compound; symmetry; method; remark; result; experiment
cubic Sc2RuCd; Fm-3m; r²SCAN+rVV10; -; "density 6.83 g/cm³; energy above competing phases 122 meV/atom; cohesive energy 4.53 eV/atom; states at Fermi level 0.49 per eV per atom"; -
monoclinic Fe5Co3Ni2; P2/m; r²SCAN; -; net moment 2.21 μB/atom; -
monoclinic NbMoO2; Pm; r²SCAN; the magnetic order is undecided; net moment 0.18 μB/atom; -
orthorhombic strontium yttrium oxide (SrY2O4); Pnma; r²SCAN; -; volume 14.6 Å³/atom; volume = 14.58 Å³/atom (diffraction)
BiIn3Te6; P-31m; r²SCAN+rVV10; -; energy of formation -0.35 eV/atom; -
orthorhombic Sr2MoO5; P212121; r²SCAN; -; net moment 0.00 μB/atom; -
orthorhombic ZrV2O5; Cmcm; r²SCAN; -; energy of formation -3.00 eV/atom; -
monoclinic LaV3O6; C2/m; r²SCAN+U; -; calculated least direct gap 1.12 eV; -
monoclinic SrNiC; C2/m; r²SCAN; -; "density 4.76 g/cm³; energy above competing phases 48 meV/atom; cohesive energy 4.80 eV/atom; states at Fermi level 0.23 per eV per atom"; -
(113)-oriented orthorhombic Ta3CoB3 surface; Cmcm; r²SCAN; -; surface energy 3.47 J/m2; -
NbAs; I41md; r²SCAN; -; "shear modulus 97 GPa; Young's modulus 245 GPa"; -
tetragonal Li4Y3SbF16; P-4; r²SCAN; -; volume 12.0 Å³/atom; -
monoclinic CsLiFeCrV2O9; P21/m; HSE; -; calculated least direct gap 3.30 eV; -
SrCu2Sn2Bi4; P21/m; r²SCAN; -; volume 27.2 Å³/atom; -
triclinic CaAs2P; P-1; r²SCAN; -; "density 4.09 g/cm³; energy above competing phases 5 meV/atom; cohesive energy 3.50 eV/atom; states at Fermi level 0.01 per eV per atom"; -
orthorhombic Mn2Co4Ga; Immm; r²SCAN; -; net moment 1.63 μB/atom; -